Ge$_4$Ni$_3$Pt (Pmc2$_1$, orthorhombic) (uniaxially strained by +4.5% along [100]) was studied in SevenNet-0 (machine-learned potential), where its energy relative to the unstrained structure equals 4.847 meV/atom and its uniaxial tensile stress (negative in compression) equals 2.662 GPa.

Within PET-OMAD-S (machine-learned potential), HfSiTa (Ima2, orthorhombic) is found to have a bulk modulus of 161 GPa.

Al$_5$GaP$_6$ (P31m, trigonal) (+0.8% isotropic strain within the (0001) plane) was studied in GFN1-xTB (tight binding) (remark: without LO-TO splitting), where its highest optical phonon frequency at Γ equals 370 1/cm.

stishovite (silicon(IV) oxide) (P4$_2$/mnm, tetragonal) (uniaxially strained by +1.5% along [110]) was studied in BKS (force field), where its volume equals 8 Å3/atom. When unstrained SiO2 (P42/mnm) is measured, the volume is 7.77 Å³/atom (300 K, diffraction).

Within DFT (PBEsol), zinc-blende HgSe (F-43m) (-1.2% biaxial strain in the (001) plane) is found to have a frequency of the lowest Γ-point optical mode (negative values denote imaginary frequencies) of 125.4 1/cm.

Within SevenNet-l3i5 (machine-learned potential), type-VIII clathrate elemental silicon (uniaxially strained by +1.2% along [001]) is found to have a volume of 23 Å3/atom. When unstrained Si (Fd-3m) is measured, the volume is 20.02 Å³/atom (298 K, diffraction).

ordered NaBr$_{0.75}$Cl$_{0.25}$ (Pm$\bar{3}$m, cubic) was studied in DFT (PBE), where its frequency of the lowest Γ-point optical mode (negative values denote imaginary frequencies) equals 56.51 1/cm.

CoGa2O4 (Fd-3m) (on the lattice of MnGa2O4) was studied in MS2, where its electron effective mass m* equals 0.27 mₑ.

Within DFT (PBEsol), BiCoS$_3$ (P4mm, tetragonal) (uniaxially strained by -2% along [001]) (remark: doubtful) is found to have an energy relative to the unstrained structure of 0.278 meV/atom.

Cs2SeBr6 (Fm-3m) was studied in DFT (PBEsol), where its ε$_s$ equals 8.

AlAsBN (P$\bar{6}$m2, hexagonal) (uniaxially strained by -1% along [11$\bar{2}$0]) was studied in PBE+D3(BJ), where its volume equals 15 Å3/atom.

Within r2SCAN meta-GGA, ordered GaAs$_{0.25}$Sb$_{0.75}$ (P$\bar{4}$3m, cubic) is found to have a volume of 27 Å3/atom.